First-principles data

Q: What does r2SCAN give for CoGa2O4 (space group Imma) (remark: in its own antiferromagnetic order)?
A: The magnetic moment is 0.00 μB/atom.

Task: estimate the r2SCAN+D3 result for Na3WO4Cl (space group P4/nmm, no. 129).
Answer: lattice constant a 7.417 Å and cell length c 5.269 Å
In the lab, Na3WO4Cl (P4/nmm) shows a = 7.518, c = 5.36 Å (293 K, diffraction).

Task: estimate the B3LYP result for tetragonal BiOBr (remark: it relaxed far from the starting structure).
Answer: theoretical bandgap energy 3.66 eV
Experiment gives it a band gap of 2.75 eV.

Task: estimate the r2SCAN+rVV10 result for ThOS (space group P4/nmm, no. 129).
Answer: theoretical minimum direct band gap 1.46 eV
Measurements on it find an optical gap of 2.22 eV (at an unstated temperature, by optical absorption, on a single crystal).

Q: What does B3LYP give for perovskite KCuF3 (space group I4/mcm, no. 140) (remark: in its own antiferromagnetic order)?
A: The magnetic moment is 0.00 μB/atom.

Task: estimate the RPBE result for α-ThC2 (space group C2/c, no. 15).
Answer: E_f -0.24 eV atom⁻¹
Experiment gives it a formation enthalpy of -117.2 kJ/mol (monoclinic, 298 K).

Q: What does PBE+D3 give for MnNb2O6 (space group Pbcn, no. 60) (remark: D3 may have made this false)?
A: The lattice constant a is 14.379 Å, the length of lattice vector b is 5.779 Å and the cell length c is 5.076 Å.
In the lab, it shows a = 14.424, b = 5.761, c = 5.084 Å (diffraction, on the paper's own axes).

Q: What does r2SCAN0 give for 1T-PtS2?
A: The theoretical minimum direct band gap is 3.02 eV.

Task: estimate the PBEsol result for Ni2TiSn (space group Fm-3m, no. 225).
Answer: lattice constant a 6.039 Å
In the lab, Ni2TiSn (Fm-3m) shows a = 6.09 Å.

Task: estimate the DD-r2SCANH result for Na2Ti3O7 (space group P21/m, no. 11) (geometry optimized with r2SCAN).
Answer: theoretical minimum direct band gap 5.81 eV
Measurements on it find an optical gap of 3.7 eV (pristine, undoped, UV-vis diffuse reflectance).

Q: What does B3LYP give for Tl4Nb2S11 (space group P-1, no. 2)?
A: The theoretical minimum direct band gap is 2.61 eV.

Q: What does PBE+D3 give for PrH2 (space group Fm-3m, no. 225)?
A: The lattice constant a is 5.508 Å.
Experiment gives it a = 5.51 Å (fluorite, 298 K).

Q: What does vdW-DF3-opt2 give for Ag3VO4 (space group C2/c, no. 15)?
A: The lattice constant a is 10.018 Å, the length of lattice vector b is 5.035 Å, the cell length c is 10.109 Å and the β angle is 115.36 °.
Experiment gives it a = 10.176, b = 4.978, c = 10.214 Å (single crystal, 100 K, single-crystal X-ray diffraction, on the paper's own axes).

Q: What does r2SCAN-L give for Cr3Si-type Mo3Al?
A: The volume is 15.2 Å³ per atom.

Q: What does r2SCAN with independent particles and r2SCAN's gap give for tetragonal rutile SnO2 (geometry optimized with r2SCAN)?
A: The optical dielectric constant is 4.07.
In experiments on it, the electronic permittivity is 4 (rutile).

Task: estimate the B3LYP result for fluorite CdF2 (space group Fm-3m).
Answer: theoretical bandgap energy 5.24 eV
Experiment gives it a band gap of 8.0 eV (approximate value).

Task: estimate the optB88-vdW result for BiPS4 (space group Ibca).
Answer: E_f -0.34 eV atom⁻¹

Q: What does r2SCAN give for hcp Y?
A: The magnetic moment is 0.68 μB/atom.

Q: What does B3LYP give for CsYCdSe3 (space group Cmcm)?
A: The theoretical minimum direct band gap is 3.30 eV.
In the lab, it shows an optical gap of 2.54 eV (for light along the 11.1 Å axis, at an unstated temperature, by optical absorption, on a single crystal).

Q: What does HSEsol give for α-alane (AlH3)?
A: The theoretical minimum direct band gap is 3.76 eV.
Experimentally, it has an optical gap of 3.72 eV (powder, UV-vis diffuse reflectance absorption edge).

Q: What does r2SCAN+rVV10 give for filled skutterudite LaFe4Sb12?
A: The energy required to separate the solid into free neutral atoms is 3.54 eV atom⁻¹.

Task: estimate the r2SCAN result for Co2FeSi (space group Fm-3m, no. 225).
Answer: E_f -0.42 eV atom⁻¹
When Co2FeSi (Fm-3m) is measured, the formation enthalpy is -154 kJ/mol, or -0.398 eV/atom (powder, 298 K, high-temperature direct synthesis calorimetry).

Task: estimate the MS2 result for AgTe (space group Pnma).
Answer: lattice constant a 19.833 Å, length of lattice vector b 8.823 Å and cell length c 4.539 Å
In experiments on AgTe (Pnma), a = 20.1, b = 8.882, c = 4.614 Å (diffraction, on the paper's own axes).

Task: estimate the HSE06 result for KBaB5O9 (space group P21/c).
Answer: E_f -2.66 eV atom⁻¹